- Sr2MnAlTe5 (Cmc21): r2SCAN+rVV10 on-site magnetic moment m_Mn 4.18 μ_B
- V3Cr2Au (P4/mmm): r2SCAN mean Bader atomic volume of vanadium 11.5 Å³, mean Bader atomic volume of chromium 14.0 Å³, mean Bader atomic volume of gold 21.0 Å³
- TlSnBr2F (P2_1/m), 119Sn Mössbauer spectrum: r2SCAN+rVV10 δ(Sn) relative to CaSnO3 or SnO2 3.63 mm/s, electric quadrupole splitting at the tin nucleus 1.26 mm/s, principal component of the electric field gradient at the tin site -15.1 ×10²¹ V/m², electric field gradient asymmetry η at the tin nucleus 0.18
- AgCrF6 (P-1): r2SCAN+U+rVV10 stiffness matrix element C11 81.4 GPa, stiffness matrix element C12 18.7 GPa, stiffness matrix element C13 36.7 GPa, stiffness matrix element C22 55.1 GPa, stiffness matrix element C23 29.1 GPa, stiffness matrix element C33 75.4 GPa
- CaLaPt5Ge2 (P4/mmm): r2SCAN spectral reflectance R(λ) at 450 nm 55 %, spectral reflectance R(λ) at 550 nm 62 %, spectral reflectance R(λ) at 633 nm 64 %, spectral reflectance R(λ) at 650 nm 64 %
- Mg5Ga2Al (P63/mmc): r2SCAN principal component of the electric field gradient at the gallium site 0.66 ×10²¹ V/m², electric field gradient asymmetry η at the gallium nucleus 0.00, unsigned quadrupole coupling constant (QCC) of Ga 2.73 MHz, highest NQR transition frequency for Ga 1.37 MHz, principal component of the electric field gradient at the aluminum site -0.83 ×10²¹ V/m², electric field gradient asymmetry η at the aluminum nucleus 0.00
- C6H4BrNO2Pb (C2/c): r2SCAN+rVV10 Pb 6p electron count per atom (filled states) 1.1, occupied Pb 6p band centre relative to the VBM -2.53 eV, C 2p electron count per atom (filled states) 2.7, occupied C 2p band centre relative to the VBM -5.18 eV, O 2p electron count per atom (filled states) 4.7, occupied O 2p band centre relative to the VBM -3.39 eV
- SrCaIr2 (Amm2): r2SCAN ε1 at 633 nm 7.2, imaginary relative permittivity (2nk) at 633 nm 11
- NiAs-type RhBi: r2SCAN hyperbolic bandwidth 0.00 eV, mean imaginary part of the interband dielectric function from 800 to 2500 nm 29
- MoFe2Pt5 (Pbam): r2SCAN orbital-resolved DOS at EF for Mo 4d (eV⁻¹ per Mo atom) 0.98, orbital-resolved DOS at EF for Fe 3d (eV⁻¹ per Fe atom) 0.67, orbital-resolved DOS at EF for Pt 5d (eV⁻¹ per Pt atom) 0.41
- vanadium aluminium carbide (R-3m): r2SCAN E_f -0.50 eV/atom [expt.: V2AlC (P63/mmc): formation enthalpy = -188.3 kJ/mol (298 K, from measured equilibrium temperature)]
- NbI2F2 (Immm): r2SCAN+rVV10 atomic volume 25.6 Å^3/atom
- Na3Gd(CO3)3 (Ama2): r2SCAN O 2p electron count per atom (filled states) 4.8, occupied O 2p band centre relative to the VBM -3.03 eV
- RbCuScBr6 (P1): r2SCAN+rVV10 atomic volume 31.4 Å^3/atom
- TiMn2P12 (C2/c): r2SCAN net magnetic moment μ 0.03 μ_B/atom
- K2CoNpO6 (I4/mmm): r2SCAN+U avg. Bader charge (K) 0.87 e, avg. Bader charge (Co) 1.68 e, avg. Bader charge (Np) 2.83 e, avg. Bader charge (O) -1.04 e